Task: estimate the optB88-vdW result for Se substituting for P in LaYP2 in R-3m (25% Se).
Answer: density of states within about 0.4 eV of the Fermi level 0.261 states/eV per atom

Task: estimate the MACE-MPA-0 (machine-learned potential) result for stishovite (SiO2) in P42/mnm.
Answer: volume 8.1 Å³ per atom
As measured, SiO2 (P42/mnm) has a volume of 7.75 Å³/atom (diffraction).

Task: estimate the DFT (r2SCAN) result for the CoAl (001) surface in P2₁3 (film 6.8 angstroms in thickness) (remark: doubtful).
Answer: work function 4.46 eV

Task: estimate the DFT (PBEsol) result for neutral Nb_Ta (site 2 of 2) in TaNb₂CN₂ in P3m1 (48-atom host supercell).
Answer: density of states within about 0.4 eV of the Fermi level 0.318 states/eV per atom

Q: What does hybrid DFT (HSE06) give for Rb2PdH4 in I4/mmm?
A: The calculated widest gap near the Fermi level is 3.824 eV and the calculated gap between filled and empty levels is 3.824 eV.

Task: estimate the r2SCAN+SOC result for the WPt₃ (100) surface in Pmmn (film 9.1 angstroms in thickness).
Answer: work function 5.40 eV

Q: What does DFT (PBEsol) give for Ta₂W₄Ga₇B in C2 (remark: doubtful: the cell and its end members may not have kept one structure)?
A: The energy of mixing from TaW2B4 and TaW2Ga4 in the Immm structure is 190.4 meV/atom.

Q: What does DFT (r2SCAN) give for Zr_Gd in RbGdTe₄ in P4/nbm (1 in every 4 substituted)?
A: The net spin moment of the cell is 22 μB and the largest spin moment on one atom is 7.135 μB.

Q: What does revM06 give for Hg_Cd (site 3 of 4) in ordered Cd₀.₈₇₅Zn₀.₁₂₅S in Imm2 (1 in every 14 substituted)?
A: The calculated widest gap near the Fermi level is 2.572 eV and the calculated gap between filled and empty levels is 2.572 eV.

Q: What does r2SCAN+D3(BJ) give for HfSe₂ in R3̄m?
A: The lattice constant a is 3.747 Å, the density is 7.245 g/cm³, the mean distance to the nearest neighbour is 2.663 Å and the mean distance from Hf to its 6 nearest neighbours is 2.663 Å.
As measured, HfSe2 (P-3m1) has a density of 7.46 g/cm³.

Task: estimate the PET-OMat-S (machine-learned potential) result for ordered Mg₀.₂Cd₀.₆Hg₀.₂Te in Cm.
Answer: volume 36.1 Å³ per atom

Q: What does DFT (r2SCAN) give for the VMoAs₄ (010) surface in Cm (film 6.5 angstroms in thickness)?
A: The mean distance to the nearest neighbour is 2.489 Å, the distance between the film's outermost nuclei is 5.257 Å and the shortest distance between two atoms is 2.399 Å.

Q: What does DFT (r2SCAN) give for ordered In₀.₈₇₅Ga₀.₁₂₅As₀.₆₂₅Sb₀.₃₇₅ in R3m?
A: The lattice constant a is 4.400 Å and the lattice constant c is 86.42 Å.

Q: What does DFT (PBEsol) give for Br_Te (8-fold site) in Tl₄PbTe₃ in I4/mcm (1 in every 12 substituted) (remark: doubtful)?
A: The substitution energy is -0.57 eV.

Task: estimate the GW (G0W0 from HSE06) result for Rb incorporated on the K sublattice in potassium iodate in R3c (site fraction 1/6).
Answer: calculated widest gap near the Fermi level 5.363 eV and calculated gap between filled and empty levels 5.363 eV
Experiment gives undoped KIO3 (P1) an optical gap of 4.02 eV (single crystal, 298 K, optical absorption edge).

Task: estimate the DFT (LDA) result for a neutral Ca vacancy in CaZnGe in P63/mmc (24-atom cell, from the pure elements) (remark: doubtful: it includes the strain energy of another functional's geometry).
Answer: formation energy 3.85 eV